SrVO6P in No. 14 | r2SCAN, Reuss's bound at 300 K | Reuss bulk modulus at 300 K by r2SCAN: 75.2 GPa
WP in I41md | anisotropic Eliashberg theory in PBEsol | superconducting temperature by anisotropic Eliashberg theory: 4.4 K; vs experiment: WP (Pnma): superconducting temperature 0.84 K (by electrical resistivity, on a single crystal)
CaTlF3 in No. 148 | HSE06 | static dielectric constant: 8.4
Cu2CdGa2Te5 in C2 | r²SCAN | density: 5.87 g/cm³ | energy above competing phases: 18 meV/atom | cohesive energy: 2.96 eV/atom
Zr3S2 in No. 189 | r²SCAN | formation energy: -1.24 eV/atom
InTe in P63/mmc | r2SCAN+rVV10 | net magnetic moment: 0.00 μB/atom
Ta2TiZnBa4O12 in No. 123 | r2SCAN, averaged at 300 K | mean hole mass: 0.84 mₑ
YSiBr in P-3m1 | rev-vdW-DF2 | volume: 24.9 Å³/atom
ZnPt2Li in No. 225 | phonons alone in r2SCAN, at 300 K | mean free path of electrons at 300 K in r2SCAN: 30.3 nm
WNi4 in I4/m | LDA | depth of absorption at 30.4 nm by TDDFT: 11.5 nm | depth of absorption at 58.4 nm by TDDFT: 7.0 nm | reflectance at 30.4 nm by TDDFT: 1.19 % | reflectance at 58.4 nm by TDDFT: 10.7 %
PtPd3Li2H2 in No. 123 | PBEsol | density: 10.28 g/cm³ | states at Fermi level: 0.46 per eV per atom
SrAlCH in No. 156 | r²SCAN | volume: 14.0 Å³/atom